First-principles data

Au8Li (I4/mmm, tetragonal)
functional: DFT (r2SCAN)
volume: 17 Å³ per atom

Cu2ZnSiS2Se2 (Fmm2, orthorhombic), at a pressure of 8 GPa
functional: DFT-LDA
hole mass (harmonic mean over directions): 0.404 m_e

Li4HfS4 (I-42m, tetragonal)
functional: DFT (PBEsol)
bulk modulus: 27 GPa

BaRh3Ni2 (P6/mmm, hexagonal)
functional: PET-OMat-S (machine-learned potential)
remark: without LO-TO splitting
highest zone-center phonon: 247 cm⁻¹

Mg2CdHg3O6 (C2/m, monoclinic)
functional: PBEsol+U
calculated band gap: 1.4 eV

cubic double perovskite strontium aluminum niobate, +2.25% (111) biaxial strain
functional: DFT (PBEsol)
energy relative to the unstrained cell: 13.48 meV/atom
mean in-plane stress, positive in tension: 7.947 GPa

W2B3 (Imm2, orthorhombic), +1% (100) biaxial strain
functional: DFT (PBEsol)
volume: 10 Å³ per atom

2H-gold
functional: PET-OMat-S (machine-learned potential)
volume: 18 Å³ per atom
expt.: volume 17.77 Å³/atom (diffraction)

CsAg2AuS2 (C2/c)
functional: hybrid DFT (HSE06)
calculated smallest direct gap: 2.889 eV

K2CdPb (Cmcm, orthorhombic)
functional: DFT (r2SCAN)
shear modulus (Hill average): 8.35 GPa
Young's modulus (Hill average): 20.96 GPa
Poisson's ratio (Hill average): 0.255
longitudinal speed of sound in a polycrystal: 2.439 km/s
transverse speed of sound in a polycrystal: 1.399 km/s
elastic Debye temperature: 136.8 K

LiCuHgSiS4 (I-4, tetragonal)
functional: SCAN
remark: doubtful: it includes the strain energy of another functional's geometry
formation energy: -0.8 eV per atom

Cs2CuAuC4 (P4/mmm, tetragonal)
functional: BEEF-vdW
elastic constant C33: 259.1 GPa
elastic constant C44: 1.22 GPa
Poisson's ratio (Hill average): 0.296